Simulation summary

crystal, symmetry, system, functional, remark, result, lab value
Fe₃NiAl₄, No. 123, neutral Fe vacancy (V_{Fe}), DFT (r2SCAN), -, change in net magnetic moment per vacancy 2.07 μB, -
Cu₂Mn₄Ta₄O₁₅, No. 167, -, r²SCAN+U, -, heat of formation -2.43 eV/atom, -
ScMoGaGe3, C2, -, DFT (r2SCAN), -, heat of formation -0.26 eV/atom, -
(3 1 1̄)-oriented La₂Sc₃O₇ surface, No. 12, -, DFT (r2SCAN), -, E_surf 0.96 J/m^2, -
MgBr₂, No. 162, -, DFT (r2SCAN), -, modulus of rigidity (G) 20 GPa; elastic modulus (E) 50 GPa, -
monoclinic Bi₄Ti₃O₁₂, -, -, DFT (r2SCAN), -, electron polaron level below the CBM 0.74 eV; electron self-trapping energy 0.25 eV, -
CaAl2GeO6, P-1, -, DFT (r2SCAN), -, heat of formation -2.91 eV/atom, -
(1 0 0)-oriented PbGe₇O₁₆ surface, No. 3, -, DFT (r2SCAN), -, E_surf 1.01 J/m^2, -
Sr₁₅PdTi₁₆O₄₈, No. 107, -, hybrid DFT (HSE06), -, net magnetic moment μ 0.00 μB per atom, -
Si₂OTeF₄, No. 63, -, hybrid DFT (HSE06), -, computed bandgap energy 4.40 eV, -
BaPt₃O₄, No. 223, -, DFT (r2SCAN), -, cell volume per atom 13.4 Å³ per atom, -
Ta₂WPd, No. 129, -, DFT (r2SCAN), -, density ρ 16.30 g/cc; formation energy ΔEcp relative to the most competing phases 0 meV/atom; E_coh per atom 7.24 eV/atom; electronic density of states at the Fermi level N(EF) 0.69 per eV per atom, -
La3Tl2, P4/mbm, -, DFT (r2SCAN), -, cell volume per atom 34.1 Å³ per atom, -
La3Sb2N, Pnma, -, hybrid DFT (HSE06), -, computed bandgap energy 0.18 eV, -
SrCo7F16, P1, -, r²SCAN+U, the magnetic order is undecided, site magnetic moment (max.) 2.66 μB; saturation magnetization 0.12 T; energetic preference for ferromagnetism over the lowest-lying alternative ordering -11.6 meV per magnetic atom, -
HfSnO₃, No. 148, -, hybrid DFT (HSE06), -, computed minimum direct band gap 4.52 eV; computed Eg (with SOC) 3.63 eV; density ρ 5.88 g/cc; formation energy ΔEcp relative to the most competing phases 102 meV/atom, -
(0 0 1)-oriented Ti₄N₅ surface, No. 87, -, DFT-PBEsol, -, E_surf 1.28 J/m^2, -
Sc₂TiC₂, No. 164, -, DFT (r2SCAN), -, modulus of rigidity (G) 66 GPa; elastic modulus (E) 166 GPa, -
Ge₇As₆, No. 12, -, hybrid DFT (HSE06), -, computed bandgap energy 1.65 eV, -
Y₆Fe₁₃Sn, No. 140, -, DFT (r2SCAN), the magnetic order is undecided, net magnetic moment μ 0.00 μB per atom, -
BiTh₂TaO₈, No. 121, -, DFT (r2SCAN), -, modulus of rigidity (G) 30 GPa; elastic modulus (E) 85 GPa, -
Bi2Fe4O9, Pbam, (100) surface, DFT (r2SCAN), -, E_surf 0.83 J/m^2, -
Ba₃Ge₄, No. 63, -, DFT (r2SCAN), -, cell volume per atom 32.9 Å³ per atom, Ba3Ge4 (Cmmm): volume 31.12 Å³/atom (diffraction)
SrWO₄, No. 141, -, r²SCAN+rVV10, -, heat of formation -2.85 eV/atom, SrWO4 (I41/a): formation enthalpy -393 kcal/mol (298 K)